Computed values

ordered Ba0.125Ca0.875F2 (space group Fm-3m) by r2SCAN => formation energy -4.21 eV per atom
W (space group Pm-3n) by r2SCAN => formation energy 0.11 eV per atom
Nb3AsTe3 (space group P63/m) by r2SCAN+rVV10 => formation energy -0.64 eV per atom
AlRaF5 (space group P212121) by r2SCAN => formation energy -4.05 eV per atom
Pt2Ni12Si7 (space group P-6) by r2SCAN => formation energy -0.51 eV per atom
TaTi3N (space group Pm-3m) by r2SCAN => formation energy -0.80 eV per atom
AcSBr (space group P21/c) by r2SCAN+rVV10 => formation energy -2.48 eV per atom
wurtzstannite copper zinc tin sulphide by HSE06 => formation energy -0.58 eV per atom [lab value: Cu2ZnSnS4 (I-4): formation enthalpy -467.6 kJ/mol]
ordered Ga0.875Al0.125Bi (space group F-43m) by r2SCAN => formation energy -0.02 eV per atom
Pb2La5As (space group Pbam), treated as non-magnetic by r2SCAN+rVV10 => formation energy -0.94 eV per atom
In3AgLa2 (space group P3m1) by r2SCAN => formation energy -0.63 eV per atom
LaGa2 (space group P6/mmm) by r2SCAN+rVV10 => formation energy -0.82 eV per atom [lab value: formation enthalpy -208 kJ/mol (give or take 0.025, by direct synthesis calorimetry)]